Simulation summary

Cs$_2$HgSn$_3$Se$_8$ in P2$_1$2$_1$2$_1$, orthorhombic by PBEsol => a-axis lattice constant 7.951 Å, unit-cell parameter b 12.536 Å, unit-cell edge length c 18.500 Å [observed: a = 7.92, b = 12.666, c = 18.538 Å (293 K, diffraction, on the paper's own axes)]
Cu$_3$N in Pm$\bar{3}$m, cubic by r²SCAN => calculated electronic band gap 0.2 eV [observed: optical gap = 1.92 eV (anti-ReO3, UV-vis absorption)]
LaRh in Cmcm, orthorhombic by RPBE => average volume per atom 25 Å3/atom
green phase BaTm$_2$CuO$_5$ by r2SCAN+D3 => formation energy per atom -3.1 eV atom⁻¹
akimotoite (MgSiO3) in R-3 by HSEsol => aggregate shear modulus 138 GPa, polycrystalline Young's modulus E 342 GPa, Poisson coefficient ν in the isotropic approximation 0.242, C11 480 GPa, C12 161 GPa, C13 86.8 GPa [observed: shear modulus = 132 GPa (akimotoite), Poisson's ratio = 0.24 (akimotoite), C11 = 457 GPa (single crystal, Brillouin spectroscopy at room conditions), C12 = 168 GPa (ilmenite, single crystal), C13 = 70 GPa (ilmenite structure, 298 K); MgSiO3 (phase not stated): Young's modulus = 90 GPa (ceramic)]
perovskite KZnF$_3$ by vdW-DF2 => C33 115 GPa, C44 31.2 GPa, C66 31.2 GPa [observed: C44 = 38.1 GPa]
brannerite-type MgV2O6 in C2/m by r2SCAN+rVV10 => average volume per atom 11 Å3/atom [observed: volume = 11.28 Å³/atom (diffraction)]
cubic CaTiO$_3$ in Pm$\bar{3}$m, cubic by r2SCAN+rVV10 => average volume per atom 11 Å3/atom [observed: CaTiO3 (Pnma): volume = 11.18 Å³/atom (diffraction)]
α-TeO2 in P41212 by rVV10 => formation energy per atom -1.1 eV atom⁻¹ [observed: formation enthalpy = -77.58 kcal/mol (291 K)]
La3LuSe6 in Pnnm by LAK => a-axis lattice constant 14.987 Å, unit-cell parameter b 18.034 Å, unit-cell edge length c 4.234 Å [observed: a = 14.62, b = 17.574, c = 4.154 Å (single crystal, 193 K, single-crystal X-ray diffraction, on the paper's own axes)]
L12 Cu$_3$Au by BEEF-vdW => average volume per atom 14 Å3/atom [observed: volume = 13.08 Å³/atom (diffraction)]
VOCl in Pmmn, orthorhombic by revPBE+D3 => average volume per atom 16 Å3/atom [observed: volume = 16.44 Å³/atom (diffraction)]
paraelectric SbSI by HSE06 => high-frequency relative permittivity 7.31 [observed: SbSI (phase not stated): electronic permittivity = 10 (along c, 295 K)]
AsSeI in P2$_1$/c, monoclinic by rev-vdW-DF2 => a-axis lattice constant 8.816 Å, unit-cell parameter b 3.934 Å, unit-cell edge length c 13.190 Å, crystallographic angle β 130.14 deg
BiTeI in P3m1, trigonal by r2SCAN0 => formation energy per atom -0.4 eV atom⁻¹ [observed: formation enthalpy = -82.58 kJ/mol (298 K, EMF data of Aliev and Babanly 2008)]
CsCl-type TlCl by r2SCAN+D3 (remark: D3 may have made this false) => high-frequency relative permittivity 5.05 [observed: electronic permittivity = 5.1 (square of refractive index)]
alpha′-Ga$_2$S$_3$ in Cc, monoclinic by HSE06+D3 => average volume per atom 21 Å3/atom [observed: volume = 21.34 Å³/atom (294 K, diffraction)]
B33 ZrNi in Cmcm by vdW-DF2 => average volume per atom 18 Å3/atom [observed: volume = 16.65 Å³/atom (diffraction)]
cubic InP in F$\bar{4}$3m, cubic, on the r2SCAN+D4 structure by r²SCAN (remark: of the electrons alone, at long wavelengths) => refr. index 3.10, n$_{max}$ − n$_{min}$ 0.000 [observed: refractive index = 3.37]
TiS$_3$ in P2$_1$/m, monoclinic by r2SCAN0 (remark: the highest of several in any direction) => zone-center LO phonon frequency 609 cm^-1
CeWO4Cl in Pc by r²SCAN => average volume per atom 16 Å3/atom [observed: volume = 15.78 Å³/atom (298 K, diffraction)]
Th$_3$Si$_2$ in P4/mbm, tetragonal by PBEsol => a-axis lattice constant 7.759 Å, unit-cell edge length c 4.115 Å [observed: a = 7.841, c = 4.166 Å (tetragonal)]
Na2Ti6O13 in C2/m by MS2 => average volume per atom 12 Å3/atom [observed: volume = 12.20 Å³/atom (diffraction)]
NaCl-type KBr by rev-vdW-DF2 => average volume per atom 35 Å3/atom [observed: volume = 35.94 Å³/atom (diffraction)]